DFT results

Task: estimate the mBJ result for Zn2SSe (R3m).
Answer: calculated smallest direct gap 3.034 eV

Q: What does HSE06@PBE give for ZnMgSi₂N₄ (P2₁)?
A: The calculated smallest direct gap is 5.522 eV.

Task: estimate the HSE06@PBE result for PtRb₂C₂ (P3̄m1).
Answer: calculated smallest direct gap 1.999 eV

Q: What does PBEsol give for α-AlNaO₂ (biaxially strained by +2.4% in the (0001) plane)?
A: The calculated smallest direct gap is 4.411 eV.

Q: What does HSEsol give for TiPbLi₂O₄ (I4̄m2)?
A: The calculated smallest direct gap is 2.019 eV.

Q: What does HSE06 give for GaSrGeH (P3m1)?
A: The calculated smallest direct gap is 1.229 eV.

In experiments on unstrained MgO (Fm-3m), the band gap is 7.8 eV.
Q: What does r2SCAN give for MgO (P4₂/mnm) (fixed ZnO cell)?
A: The calculated smallest direct gap is 4.182 eV.

Q: What does HSE06@PBE give for Al₂Ga₆TeSe₇ (P3m1)?
A: The calculated smallest direct gap is 1.323 eV.

Q: What does HSE06 give for Zr₂LaNaO₆ (Fm3̄m)?
A: The calculated smallest direct gap is 4.368 eV.

Measurements on unstrained Lu2Si2O7 (C2/m) find an optical gap of 7.15 eV (10 K, exciton peak in synchrotron VUV luminescence excitation).
Task: estimate the PBEsol+D3 result for C-type Lu₂Si₂O₇ (biaxially strained by +1% in the (010) plane).
Answer: calculated smallest direct gap 4.626 eV

As measured, unstrained GaInO3 (β-Ga2O3 type, C2/m) has a band gap of 3.3 eV (approximate).
Task: estimate the HSE06@PBE result for GaInO₃ (R32) (shear strain of +1.5% between the [0001] and [11̄00] directions).
Answer: calculated smallest direct gap 3.098 eV

Task: estimate the LDA result for B₂NP (P6̄m2).
Answer: calculated smallest direct gap 0.353 eV

Q: What does r2SCAN give for SnHfS₄ (Pc)?
A: The calculated smallest direct gap is 1.006 eV.

Q: What does LDA give for WMoSSe₃ (P3m1) ([0001] axis strained uniaxially by +3%)?
A: The calculated smallest direct gap is 0.966 eV.

Q: What does HSE06 give for ZrSSe (P3m1)?
A: The calculated smallest direct gap is 2.006 eV.

Q: What does PBEsol give for a free-standing 2D crystal of BiInSb₄Se₆Te₃ (in-plane ε_xx = ε_yy = +4.8%)?
A: The calculated smallest direct gap is 0.850 eV.

Task: estimate the PBEsol result for BiLi₃ (P6₃/mmc).
Answer: calculated smallest direct gap 0.894 eV

Task: estimate the HSE06+D3(BJ) result for AlYSc₄N₆ (C2/m).
Answer: calculated smallest direct gap 1.690 eV

Task: estimate the GFN1-xTB (tight binding) result for Ge2Si (C2/m) (at 8 GPa) (remark: doubtful: the gap is so narrow that the bands may be crossed or inverted).
Answer: calculated smallest direct gap 0.620 eV

When BN (hexagonal (layered), P63/mmc) is measured, the smallest direct gap is 6.42 eV (film, 300 K, photocurrent excitation spectroscopy).
Task: estimate the PBEsol+D3 result for w-BN (P6₃mc).
Answer: calculated smallest direct gap 8.269 eV

Task: estimate the PBEsol result for TaAlBa₂O₆ (P4/mmm).
Answer: calculated smallest direct gap 1.282 eV

Q: What does vdW-DF-C09 give for MnSbS₃ (R3̄) (biaxially strained by -0.8% in the (0001) plane)?
A: The calculated smallest direct gap is 0.544 eV.

Task: estimate the PBE0@PBE result for Ga₂Zn₄O₇ (P6₃/mmc).
Answer: calculated smallest direct gap 3.576 eV

Q: What does PBEsol give for LaYAl2O6 (I-42m)?
A: The calculated smallest direct gap is 3.635 eV.

Measurements on BaZrO3 (cubic perovskite, Pm-3m) at ambient pressure find a smallest direct gap of 4.89 eV (UV-visible transmittance).
Q: What does HSE06 give for cubic BaZrO3 (Pm-3m) (at 9 GPa)?
A: The calculated smallest direct gap is 5.009 eV.

Task: estimate the PBE+D3 result for a free-standing 2D crystal of Sb₂SeTe₂ (in-plane ε_xx = ε_yy = +3%).
Answer: calculated smallest direct gap 0.850 eV

In experiments on HfO2 (phase not stated), the smallest direct gap is 5.9 eV.
Q: What does TASK give for HfO₂ (P4₂/nmc)?
A: The calculated smallest direct gap is 6.119 eV.

Measurements on AlGa2N3 (alloy, P63mc) find a band gap of 4.09 eV (film, photoluminescence peak).
Q: What does HSE06@PBE give for AlGa₂N₃ (P3m1)?
A: The calculated smallest direct gap is 3.990 eV.

Task: estimate the PBE0 result for a sheet of WMoSe4.
Answer: calculated smallest direct gap 2.677 eV

Experiment gives unstrained NaF (Fm-3m) a band gap of 11.5 eV.
Q: What does HSE06@PBE give for rock salt NaF (Fm3̄m) (biaxially strained by -2% in the (001) plane)?
A: The calculated smallest direct gap is 8.932 eV.

In the lab, LiCl (Fm-3m) shows a band gap of 9.4 eV (NaCl structure).
Task: estimate the PBE0@PBE result for rock salt LiCl.
Answer: calculated smallest direct gap 8.560 eV

Task: estimate the PBE result for NbScMg₂O₆ (Pmm2).
Answer: calculated smallest direct gap 2.798 eV